Ni₆TiHf₄Mg (Imm2), under biaxial strain of +0.5% in the (001) plane by r²SCAN -> density of states within about 0.4 eV of the Fermi level 0.706 states/eV per atom, energy relative to the unstrained cell 0.395 meV/atom, mean in-plane stress, positive in tension 0.971 GPa
Al₃O (P6₃22) by WC (remark: doubtful: it includes the strain energy of another functional's geometry) -> formation energy -0.64 eV/atom
Nb₂MgS₄ (Imm2), under 4 GPa by HSE -> computed band gap 0.65 eV
Ga₂Co₂Se₅ (P3̄m1) by DFT-LDA (remark: doubtful; without LO-TO splitting) -> highest zone-center phonon 300 cm-1
RuMnSi (Cm) by r²SCAN (remark: doubtful) -> volume 12.1 Å³/atom
ScOF (Pmmn) by HSE06+D3(BJ) (remark: doubtful) -> electron effective mass 1.76 m_e
NbO2 (C2/m) by LDA (VWN) -> density of states within about 0.4 eV of the Fermi level 0.293 states/eV per atom
Ti₂La₂O₇ (P2₁) by HSE -> computed smallest direct gap 4.501 eV, hole mass (harmonic mean over directions) 2.042 m_e [experimental value: band gap = 3.8 eV (monoclinic perovskite)]
AuCs₂H₅ (I4mm), under biaxial strain of -1% in the (001) plane by HSE -> computed smallest direct gap 2.305 eV, hole mass (harmonic mean over directions) 1.413 m_e, energy relative to the unstrained cell 0.262 meV/atom, mean in-plane stress, positive in tension -0.178 GPa
Fe₆C₃N₂ (R3̄m), in the Al₆C₃N₂ lattice by PBEsol+DMFT -> largest lasting moment of a d shell in the paramagnet 2.215 μB, largest instantaneous moment of a d shell 2.738 μB
AgSi₂Bi₂As (Cc) by r²SCAN -> lattice constant a 7.333 Å, lattice constant b 13.14 Å, lattice constant c 7.373 Å, density 6.487 g/cm³, mean distance to the nearest neighbour 2.532 Å, β of the conventional cell 108.7 °
CaS₂O₇ (P1̄) by GGA-PBEsol (remark: doubtful) -> hole mass (harmonic mean over directions) 8.792 m_e
CCl₃F₃Sn (C2/m) by r²SCAN+D3(BJ) (remark: doubtful) -> hole mass (harmonic mean over directions) 3.382 m_e
Ga₂InY₂N₅ (I4mm), in the Sc₂InGa₂N₅ lattice by HSE -> computed band gap 1.29 eV
Al₅Ir₃Pt₂ (P4/mmm) by HSE (remark: doubtful: it includes the strain energy of another functional's geometry) -> formation energy -1.15 eV/atom
Ga₄InP₂As₃ (Imm2) by r²SCAN -> formation energy -0.44 eV/atom
ZrPdSi (Pnma), +3% biaxial strain in the (001) plane by r²SCAN -> lattice constant a 6.834 Å, lattice constant b 4.017 Å, lattice constant c 7.463 Å, density 7.319 g/cm³, mean distance to the nearest neighbour 2.605 Å, shortest distance from Zr to its first shell of neighbours 2.798 Å [experimental value: ZrPdSi (Pnma): a = 6.59, b = 3.89, c = 7.57 Å (quoted from experiment, on the paper's own axes)]
SnHg₂Pb₂Se₅ (R3m) by PET-MAD-S 1.6 (machine-learned potential) -> volume 26.7 Å³/atom
ZnMg₅S₄TeSe (Pm) by PET-MAD-S 1.6 (machine-learned potential) -> bulk modulus 54 GPa
SnInAs (I4mm) by GGA-PBEsol -> density of states within about 0.2 eV of the Fermi level 0.480 states/eV per atom, mean Fermi velocity 9.871 10⁵ m/s
Ge₄Se₃Te (Pm) by rev-vdW-DF2 -> electron effective mass 0.23 m_e
V₂ZrO₆ (Cm), ↑↑↓ by GGA-PBEsol -> computed band gap 0.00 eV
CoZr₆Se₂ (P6̄2m) by SevenNet-l3i5 (machine-learned potential) -> shear modulus (Hill average) 35.72 GPa, Young's modulus (Hill average) 95.95 GPa, elastic constant C11 150.9 GPa, elastic constant C12 89.76 GPa, elastic constant C13 77.69 GPa, elastic constant C33 130.4 GPa
Hf2CoCu3Al2 (P3m1), -1.6% uniaxial strain along [11-20] by HSE -> volume 14.8 Å³/atom
Rb4AgH5 (R-3m) by HSE -> density 3.372 g/cm³, mean distance to the nearest neighbour 2.778 Å, lattice constant a 3.947 Å, lattice constant c 49.80 Å, mean distance from the Ag site to its 6 nearest neighbours 2.477 Å
Ni₄PtFe₂ (Imm2) by GGA-PBEsol -> density of states within about 0.2 eV of the Fermi level 1.026 states/eV per atom, spin polarisation near the Fermi level -63.72 %, largest spin moment on one atom 2.698 μB
Eu4Sb2O (I4/mmm) by TASK -> density of states within about 0.2 eV of the Fermi level 0.170 states/eV per atom, spin polarisation near the Fermi level 100 %, largest spin moment on one atom 6.628 μB
GaCo₅C₂ (Immm), ε_biax = +1% in the (001) plane, all other strains zero by PBEsol+DMFT -> computed band gap 0.00 eV
Ba₂KO₆I (R3̄), uniaxial ε_[112̄0] = +1.6%, ε_⊥ = 0 by r²SCAN -> electron effective mass 0.61 m_e
RuAu5 (C2/m) by GGA-PBEsol -> formation energy 0.20 eV/atom
Al₂O (I4₁/amd) by GGA-PBEsol -> volume 12.4 Å³/atom
ZrSe (P6₃/mmc) by r²SCAN -> formation energy -1.45 eV/atom